{"compound": "cubic Cs4Li4CrMo3O16", "space_group": "P-43m", "method": "DD-r2SCANH with spin-orbit coupling", "theoretical bandgap energy [eV]": 7.02}
{"compound": "MgAl2Ge4As2Te2", "space_group": "P-3m1", "method": "DFT-HSE06", "theoretical bandgap energy [eV]": 0.00}
{"compound": "monoclinic La3Mg3Ru2", "space_group": "C2/m", "method": "DFT-r2SCAN", "theoretical bandgap energy [eV]": 0.00}
{"compound": "monoclinic Hg2BeBr2Cl2", "space_group": "C2", "method": "DFT-HSE06", "theoretical bandgap energy [eV]": 3.75}
{"compound": "trigonal Tl2WO6", "space_group": "P321", "method": "DFT-HSE06", "theoretical bandgap energy [eV]": 2.42}
{"compound": "tetragonal Ac4Pd2ThTe8", "space_group": "I-4", "method": "r2SCAN+rVV10", "theoretical bandgap energy [eV]": 1.08}
{"compound": "Ni8FeO9", "space_group": "I4/mmm", "method": "r2SCAN+U", "theoretical bandgap energy [eV]": 1.99}
{"compound": "tetragonal Nb4Ni14TlSb2", "space_group": "I4/mmm", "method": "DFT-r2SCAN", "theoretical bandgap energy [eV]": 0.00}
{"compound": "2H-NbTe2", "space_group": "P63/mmc", "method": "DFT-HSE06", "theoretical bandgap energy [eV]": 0.00, "measured": "NbTe2 (C2/m): band gap 0 eV (a metal, no gap)"}
{"compound": "rhombohedral MgGaPSe", "space_group": "R3m", "method": "r2SCAN+rVV10", "theoretical bandgap energy [eV]": 1.91}
{"compound": "cubic CaZnGa4O8", "space_group": "F-43m", "method": "DFT-HSE06", "theoretical bandgap energy [eV]": 4.27}
{"compound": "trigonal Se4S", "space_group": "P3221", "method": "G0W0 with spin-orbit coupling", "theoretical bandgap energy [eV]": 2.40}